Computed values

## BiCuTeCl2 in No. 63
MACE-MPA-0+D3(BJ) (machine-learned potential) results
remark: without LO-TO splitting
highest zone-center phonon frequency: 287 cm-1

## Hf3Si3N8 in No. 174
DFT-r2SCAN results
remark: without LO-TO splitting
highest zone-center phonon frequency: 980 cm-1

## rhombohedral graphite (C), +1% (0001) biaxial strain
GFN1-xTB (tight binding) results
remark: without LO-TO splitting
highest zone-center phonon frequency: 1437 cm-1
observed: unstrained C (diamond, Fd-3m): highest zone-centre phonon 1332 cm⁻¹ (single crystal, T2g, Raman)

## ZnCdMgTe3 in No. 156
DFT-PBE results
remark: without LO-TO splitting
highest zone-center phonon frequency: 272 cm-1

## Zn2STe in No. 160, uniaxially strained by +2.25% along [0001]
DFT-r2SCAN results
remark: without LO-TO splitting
highest zone-center phonon frequency: 286 cm-1

## 1T-NbS2 in P-3m1
DFT (LDA) results
remark: without LO-TO splitting
highest zone-center phonon frequency: 408 cm-1
observed: NbS2 (3-layer polytype, R3m): highest zone-centre phonon 450 cm⁻¹ (Raman spectroscopy)

## NaZnAs in P4/nmm, +0.75% biaxial strain in the (001) plane
DFT (LDA) results
remark: without LO-TO splitting
highest zone-center phonon frequency: 245 cm-1

## GaBN2 in No. 156
AM05 results
remark: without LO-TO splitting
highest zone-center phonon frequency: 1064 cm-1

## γ-MoC in No. 187, uniaxially strained by +1% along [0001]
MACE-MPA-0 (machine-learned potential) results
remark: without LO-TO splitting
highest zone-center phonon frequency: 501 cm-1

## SiZrCN in P4/mmm
PET-OMAD-S (machine-learned potential) results
remark: without LO-TO splitting
highest zone-center phonon frequency: 630 cm-1

## Pt3Fe in Pm-3m, on the lattice of Co3Fe
DFT-PBE results
remark: without LO-TO splitting
highest zone-center phonon frequency: 360 cm-1

## NiAs-type BiNi
PET-OMAD-S (machine-learned potential) results
remark: without LO-TO splitting
highest zone-center phonon frequency: 210 cm-1

## delta′-NbN in P63/mmc
PET-OMat-S (machine-learned potential) results
remark: without LO-TO splitting
highest zone-center phonon frequency: 643 cm-1

## zinc-blende InN, -1.5% (001) biaxial strain
PET-OMAD-S+D3(BJ) (machine-learned potential) results
remark: without LO-TO splitting
highest zone-center phonon frequency: 488 cm-1
observed: InN (F-43m): highest zone-centre phonon 457 cm⁻¹ (film, Raman scattering)

## Ag5Cl3I2 in No. 71
DFT-PBEsol results
remark: without LO-TO splitting
highest zone-center phonon frequency: 174 cm-1

## HfPtSn in F-43m
DFT (LDA) results
remark: without LO-TO splitting
highest zone-center phonon frequency: 177 cm-1

## LiNaClBr in R3m
DFT-PBEsol results
remark: without LO-TO splitting
highest zone-center phonon frequency: 306 cm-1

## Cu2AuIn in F-43m
PET-MAD-S 1.6 (machine-learned potential) results
remark: without LO-TO splitting
highest zone-center phonon frequency: 160 cm-1

## AlScBi2O6 in No. 187
SevenNet-0 (machine-learned potential) results
remark: without LO-TO splitting
highest zone-center phonon frequency: 754 cm-1

## InBNSb in No. 156, +1.2% (0001) biaxial strain
DFT-PBEsol results
remark: without LO-TO splitting
highest zone-center phonon frequency: 848 cm-1

## TiZrPb2O6 in No. 107
DFT-PBEsol results
remark: without LO-TO splitting
highest zone-center phonon frequency: 801 cm-1

## pyrochlore In2Ge2O7, P = 4.5 GPa
DFT-PBEsol results
remark: without LO-TO splitting
highest zone-center phonon frequency: 805 cm-1

## TiBaO2S in No. 123
DFT-PBEsol results
remark: without LO-TO splitting
highest zone-center phonon frequency: 374 cm-1

## ZrSiO4 in No. 65
PET-MAD-S 1.6 (machine-learned potential) results
remark: without LO-TO splitting
highest zone-center phonon frequency: 863 cm-1
observed: ZrSiO4 (zircon, tetragonal, I41/amd): highest zone-centre phonon 1008 cm⁻¹ (Raman spectroscopy)

## ringwoodite (Mg2SiO4)
PBE+D3(BJ) results
remark: without LO-TO splitting
highest zone-center phonon frequency: 794 cm-1
observed: highest zone-centre phonon 837 cm⁻¹ (spinel, powder, micro-Raman)

## LaB6 in Pm-3m
PET-MAD-S 1.6 (machine-learned potential) results
remark: without LO-TO splitting
highest zone-center phonon frequency: 1032 cm-1
observed: highest zone-centre phonon 1256 cm⁻¹ (single crystal, A1g mode, highest of the Raman-active modes, Raman scattering)

## Al2GaPAs2 in No. 119, biaxially strained by +3% in the (001) plane, cell otherwise fixed
PET-OMAD-S (machine-learned potential) results
remark: without LO-TO splitting
highest zone-center phonon frequency: 382 cm-1

## PtNa4O4 in No. 87
SevenNet-0 (machine-learned potential) results
remark: without LO-TO splitting
highest zone-center phonon frequency: 566 cm-1

## ZrHf in No. 187, +3% (0001) biaxial strain
DFT (LDA) results
remark: without LO-TO splitting
highest zone-center phonon frequency: 151 cm-1

## SiC in No. 38, biaxially strained by +3% in the (001) plane, cell otherwise fixed
Tersoff (force field) results
remark: doubtful: the result may have an error that comes from the set-up or the analysis; without LO-TO splitting
highest zone-center phonon frequency: 1528 cm-1
observed: unstrained SiC (3-layer polytype, F-43m): highest zone-centre phonon 795 cm⁻¹ (Raman)

## In7NP6 in No. 44
PET-MAD-S 1.6+D3(BJ) (machine-learned potential) results
remark: without LO-TO splitting
highest zone-center phonon frequency: 507 cm-1

## elpasolite InNaCs2F6
DFT-PBE results
remark: without LO-TO splitting
highest zone-center phonon frequency: 448 cm-1